ReSTe (F-43m) / HSE06+D3(BJ) / calculated minimum direct energy gap 1.167 eV
matlockite-type BaFCl (#129) / AM05 / C33 66.14 GPa / C44 18.93 GPa / Poisson's ratio ν$_{H}$ in the Hill approximation 0.310 / polycrystalline P-wave velocity 4.033 km s⁻¹ / S-wave velocity of the polycrystalline material 2.117 km s⁻¹ / Debye temperature (elastic) 247.1 K; vs lab value: C33 65.6 GPa (sound velocities), C44 20.4 GPa (sound velocities)
Mg$_{6}$AlSn (#187), biaxially strained by +0.75% in the (11$\bar{2}$0) plane / PBE / mean atomic volume 22.1 Å³/atom
Rb$_{2}$MnHgF$_{6}$ (#139) / r2SCAN / magnetization M 0.00 μB per atom
Lu$_{2}$CH$_{2}$ (#119) / vdW-DF-cx / formation energy per atom -0.20 eV atom⁻¹
VMo$_{3}$Ge$_{4}$Si$_{4}$ (#44), biaxially strained by -1.2% in the (001) plane / PBE / mean atomic volume 14.1 Å³/atom
HfTiV$_{2}$O$_{8}$ (#35) / PBE (remark: doubtful: the average over energy may be far from the value at the Fermi level itself, and can even change the other way) / spin polarisation of the electronic states near the Fermi level 94.36 %
Pd$_{3}$Pt$_{3}$Si$_{2}$ (#47), at the lattice parameters of Pd$_{3}$Ni$_{3}$Si$_{2}$ / PBEsol / DOS within ~0.2 eV of E$_{F}$ 0.253 states/eV per atom
SnGeSb$_{4}$Te$_{8}$ (#1) / SevenNet-l3i5+D3(BJ) (machine-learned potential) / mean atomic volume 31.9 Å³/atom
CoTi (#164), at the lattice parameters of CoAl / r2SCAN / DOS within ~0.2 eV of E$_{F}$ 1.161 states/eV per atom / spin polarisation of the electronic states near the Fermi level -52.33 % / maximum spin magnetic moment on a single atom 1.990 μB
CdHgSTe (P3m1) / Stillinger-Weber (force field) / arithmetic mean of the Voigt and Reuss shear moduli 20.67 GPa / VRH-averaged elastic modulus E 54.63 GPa / C11 78.80 GPa / C12 39.48 GPa / C13 34.36 GPa / C33 85.63 GPa
BaSrZrRuO$_{6}$ (#47) / PBE / magnetization M 0.20 μB per atom
HfWTe$_{8}$ (#89), biaxially strained by -0.75% in the (001) plane / revPBE / DOS within ~0.2 eV of E$_{F}$ 0.294 states/eV per atom
C15 ZrCr$_{2}$ (#227) / LDA / DOS within ~0.2 eV of E$_{F}$ 0.668 states/eV per atom
CuZn$_{2}$O$_{3}$ (#156), ordered, space group P3m1, 17% unlike pairs / PBE / DOS within ~0.4 eV of E$_{F}$ 0.393 states/eV per atom / spin polarisation of the electronic states near the Fermi level -30.49 % / total energy minus that of the P3m1 configuration in which 33% of pairs are unlike -13.47 meV per atom
Al2NP (R3m), +1% uniaxial strain along [1-100] / PBEsol / lowest zone-centre optic mode frequency (negative when imaginary) 147.3 cm^-1